First-principles data

r2SCAN, of the electrons alone, at long wavelengths run on Ca2Zr3O8 (space group C2/m) finished: birefringence = 0.212, index of refraction (n) = 1.931
r2SCAN, of the electrons alone, at long wavelengths run on claudetite I (As2O3) finished: birefringence = 0.122, index of refraction (n) = 1.953; vs expt.: size of the birefringence = 0.14 (claudetite, greatest minus least index), refractive index = 1.92 (claudetite)
r2SCAN, of the electrons alone, at long wavelengths run on La2Bi4O9 (space group C2) finished: birefringence = 0.091, index of refraction (n) = 2.345
r2SCAN, of the electrons alone, at long wavelengths run on SmBiO4 (space group C2/c) finished: birefringence = 0.184, index of refraction (n) = 2.301
r2SCAN, of the electrons alone, at long wavelengths run on Ba2Ta2O7 (space group Cmcm) finished: birefringence = 0.117, index of refraction (n) = 2.078
HSE06, of the electrons alone, at long wavelengths run on Zr3TiO8 (space group I-42m) finished: birefringence = 0.118, index of refraction (n) = 2.188
HSE06, of the electrons alone, at long wavelengths run on ThGeO4 (space group I41/amd) finished: birefringence = 0.079, index of refraction (n) = 1.882; vs expt.: refractive index = 1.954 (at 589 nm, along c, polarizing microscope)
HSE06, on the structure from r2SCAN, of the electrons alone, at long wavelengths run on NpNbO4 (space group C2/c) finished: birefringence = 0.239, index of refraction (n) = 2.390
r2SCAN, of the electrons alone, at long wavelengths run on ScTaO4 (space group C2/c) finished: birefringence = 0.150, index of refraction (n) = 2.211
r2SCAN, of the electrons alone, at long wavelengths run on ilmenite-type ZnTiO3 finished: birefringence = 0.225, index of refraction (n) = 2.304
r2SCAN, of the electrons alone, at long wavelengths run on Ga2Si2O7 (space group C2/c) finished: birefringence = 0.052, index of refraction (n) = 1.728
HSE06, of the electrons alone, at long wavelengths run on La4Ti3O12 (space group R-3) finished: birefringence = 0.138, index of refraction (n) = 2.244